Computed values

r2SCAN gives La2Si2O7 (lanthanum pyrosilicate) (P21/c, #14) an atomic volume of 15 Å^3/atom. In the lab, La2Si2O7 (P-1) shows a volume of 13.17 Å³/atom (diffraction).
r2SCAN+U predicts that LiFe(AsO4)(OH) (P-1, #2) has an atomic volume of 10 Å^3/atom. When it is measured, the volume is 10.33 Å³/atom (120 K, diffraction).